TiSi₂O₆ (C2), vanadium-for-titanium substitution, 1 in 4 | PBEsol | lattice parameter a: 9.390 angstrom | cell length b: 4.930 angstrom | c lattice constant: 5.652 angstrom | doped-site bond distance d_avg, averaged over the 4 nearest neighbours: 1.780 angstrom | relative change in mean atomic volume: -0.858 %
Ge₃Si₃N₈ (Cc), neutral missing nitrogen atom (site 4 of 8), 28-atom cell | PBE | cell spin magnetic moment: 1 μB | largest local magnetic moment (spin contribution): 0.080 μB
Ag₂ClBr (R-3m) | PBEsol | lattice parameter a: 3.944 angstrom | c lattice constant: 19.14 angstrom
NbW2MoS8 (Pmm2), neutral S-on-W antisite (site 1 of 2), 24-atom cell, from the pure elements | r2SCAN+D3(BJ) | formation enthalpy: 4.85 eV
Co₂HfSi(1 1 0) (P4/mmm), 7.9 Å film | PBE | work function: 3.92 eV
Bi₂CuAgLi₄ (R3m) | PBEsol | near-Fermi-level density of states (DOS, window half-width ≈ 0.4 eV): 0.082 states/eV per atom
CrTaO4 (I41md), (110) surface, 4.6 Å film | r2SCAN | magnetic moment per atom: 0.50 μB/atom
Pb2SnSe3 (P-3m1) | PBEsol | lattice parameter a: 4.273 angstrom | c lattice constant: 10.49 angstrom | ρ_calc: 7.706 g cm⁻³ | mean NN distance: 3.012 angstrom | minimum atomic pair distance r_min: 2.982 angstrom
AlOCl (Pmmn), two-dimensional crystal, 1 layer | rev-vdW-DF2 | ionization potential (IP): 7.99 eV
PtPd₃Ge₄ (Pm) | r2SCAN+rVV10 (remark: doubtful: it includes the strain energy of another functional's geometry) | formation energy: -0.46 eV atom⁻¹
3R-CaSi₂(10-11), 19.4 Å film | PBE | computed VBM–CBM gap: 0.00 eV [experiment: bulk CaSi2 (3-layer polytype, R-3m): band gap = 0 eV (metallic, no gap)]
CdI2-type HfS₂, two-dimensional crystal, 5 layers | HSE06@PBE | ionization potential (IP): 6.76 eV